Computed values

formula & space group & system & experimental value & method & remark & result \\
\hline
Tl2CaS4 & R-3m & - & - & HSE06+D3 & - & calculated smallest valence-to-conduction band separation at the same k-point 0.82 eV; calculated E_gap with SO coupling 0.78 eV; density ρ 5.34 g/cm3; formation energy ΔE_cp relative to the most competing phases 86 meV/atom \\
Nb2BaO4 & No. 35 & - & - & DFT (r2SCAN) & - & density ρ 6.42 g/cm3; formation energy ΔE_cp relative to the most competing phases 45 meV/atom; cohesive energy of the solid 6.60 eV atom⁻¹ \\
Zn16RuSi15N32 & P1 & - & - & r2SCANh & - & calculated E_gap with SO coupling 2.30 eV; density ρ 5.06 g/cm3; formation energy ΔE_cp relative to the most competing phases 40 meV/atom \\
Cd5Te4S & No. 160 & Cl_Te center & - & a hydrogen-like model (on r2SCAN+rVV10's band mass) & a hydrogen-like estimate & distance of the deepest charge transition level from the closer band edge, calculated with HSE06 0.02 eV; Cl donor level below the conduction band minimum (HSE06) 0.02 eV \\
ZnBi2O4 & No. 130 & - & - & hybrid DFT (HSE06) & - & calculated smallest valence-to-conduction band separation at the same k-point 3.55 eV; density ρ 8.17 g/cm3; formation energy ΔE_cp relative to the most competing phases 82 meV/atom \\
CdAs2 & I4122 & (100) surface, against: TiO2 & - & HSE06, with the vacuum from r2SCAN+rVV10 & - & HSE06 ionization potential 5.51 eV; depth of the HSE06 conduction band minimum below the vacuum level 4.58 eV \\
CrV3O9 & C2/c & - & - & DFT (r2SCAN) & - & magnetization M 0.00 μB per atom \\
ScCsC6Te2 & No. 11 & - & - & r2SCAN+rVV10 & - & mean atomic volume 23.3 Å³/atom \\
W19KN30 & No. 189 & - & - & DFT (r2SCAN) & - & mean atomic volume 11.7 Å³/atom \\
Ga2BaSe4 & No. 66 & neutral V_Ga center, Ga-rich & - & DFT (r2SCAN) & - & formation energy 4.35 eV \\
SnCu2BaS4 & No. 20 & - & - & DFT (r2SCAN) & - & magnetization M 0.00 μB per atom \\
Zn10CuTlS12 & No. 8 & - & - & r2SCANh & - & mean atomic volume 20.0 Å³/atom \\
MgCdTe2 & R3m & (11-20) surface & - & r2SCAN+rVV10 & - & valence band maximum below the vacuum level 5.80 eV \\
CdBe3Se4 & Pna21 & - & - & hybrid DFT (HSE06) & - & calculated smallest valence-to-conduction band separation at the same k-point 3.72 eV \\
CuFe3Mn4As4 & No. 6 & - & - & DFT (r2SCAN) & - & magnetization M 0.25 μB per atom \\
LiSbF6 & No. 148 & - & - & DFT (r2SCAN) & - & hole self-trapping energy 1.75 eV; self-trapped hole (STH) level above E_v 4.67 eV \\
YCoGe2 & Cmcm & (111) surface, no spin & - & DFT (r2SCAN) & - & work function Φ 3.90 eV \\
Pd2K4GeSi9S24 & No. 85 & - & - & DFT (r2SCAN) & - & mean atomic volume 27.1 Å³/atom \\
Re4VB3 & No. 140 & (114)-oriented surface & - & DFT (r2SCAN) & - & surface energy σ 3.00 J/m2 \\
CaHfP2O8 & No. 12 & - & - & hybrid DFT (HSE06) & - & calculated smallest valence-to-conduction band separation at the same k-point 6.24 eV; density ρ 4.26 g/cm3; formation energy ΔE_cp relative to the most competing phases 32 meV/atom \\
CsMnSe2 & C2/c & - & - & a learned potential, on slabs that it relaxed and DFT didn't & - & weighted surface energy ⟨γ⟩ from the Wulff construction (slabs optimised with an ML potential, not with DFT) 0.25 J/m2; area fraction of the dominant facet family in the Wulff shape (MLIP-relaxed slabs, no DFT relaxation) 35 %; equilibrium morphology flatness from MLFF-optimised slabs without DFT re-optimisation 1.16; Wulff shape elongation (MLIP-relaxed slabs, no DFT relaxation) 2.46; sphericity Ψ of the Wulff construction from slabs optimized with a machine-learned interatomic potential and not with DFT 0.83 \\
V2FePd3 & P4/mmm & no spin & - & DFT (r2SCAN) & - & ΔE_f -0.10 eV atom⁻¹ \\
Ba9Na14K4O18 & No. 12 & (001)-oriented surface & - & r2SCAN+rVV10 & - & semilocal ionisation potential IP = E_vac − E_V 1.71 eV; semilocal EA -1.31 eV \\
orthorhombic antiperovskite Ca3AsN & - & - & volume 21.45 Å³/atom (diffraction) & DFT (r2SCAN) & - & mean atomic volume 21.3 Å³/atom \\
LiSr4BiTe3 & Pbcm & - & - & r2SCAN+rVV10 & - & mean atomic volume 34.8 Å³/atom \\
Ir2Gd3Te & No. 31 & (010)-oriented surface & - & r2SCAN+rVV10 & - & work function Φ 4.47 eV \\
Al3ScO6 & No. 146 & - & - & hybrid DFT (HSE06) & - & magnetization M 0.00 μB per atom \\
AlGaMgTe4 & No. 82 & - & - & DFT (r2SCAN) & - & mean atomic volume 32.7 Å³/atom \\
LaAlSi & P-6m2 & - & - & DFT (r2SCAN) & - & magnetization M 0.00 μB per atom \\
FeBeZnRb2Te4 & No. 23 & - & - & r2SCAN+rVV10 & - & mean atomic volume 30.7 Å³/atom \\
Ag15Pd & No. 187 & - & - & r2SCAN+rVV10 & - & incompressibility 117 GPa \\
AgCd2AlO4 & I-42m & - & - & DFT (r2SCAN) & - & ΔE_f -1.63 eV atom⁻¹ \\